compound & space group & case & method & atomic volume [Å3/atom] & experimental value \\
\hline
Y₄SiPTeSe & P2/m, monoclinic & - & SevenNet-0 (machine-learned potential) & 25.7 & - \\
In₂GaAs₃ & C2/m, monoclinic & at 1 GPa & GGA-PBEsol & 21.4 & - \\
V₂GaGe & P6₃/mmc, hexagonal & - & PET-OMAD-S (machine-learned potential) & 15.3 & - \\
Pt7Cu & Fm-3m & +1% biaxial strain in the (001) plane & GFN1-xTB (tight binding) & 16.9 & unstrained Pt7Cu (Fm-3m): volume 14.77 Å³/atom (diffraction) \\
Pd₂AuBi₄ & R3̄m, rhombohedral & at 1 GPa & GGA-PBEsol & 24.2 & - \\
Hf4PtGa & I422 & - & GGA-PBEsol & 19.1 & - \\
Ca2LaIn9 & P4/mmm & - & MACE-MPA-0 (machine-learned potential) & 26.8 & - \\
Mg₂SnGeP₄ & I4̄, tetragonal & - & AM05 & 23.8 & - \\
BaAgN & C2/c, monoclinic & - & r²SCAN & 22.8 & - \\
CuCN2 & R-3m & - & MACE-MPA-0 (machine-learned potential) & 10.2 & CuCN2 (Cmcm): volume 10.86 Å³/atom (diffraction) \\
Sr₅SSe₄ & Immm, orthorhombic & - & GGA-PBEsol & 29.1 & - \\
In₃GaTeS₃ & Pm, monoclinic & +0.5% biaxial strain in the (001) plane & r²SCAN & 26.3 & - \\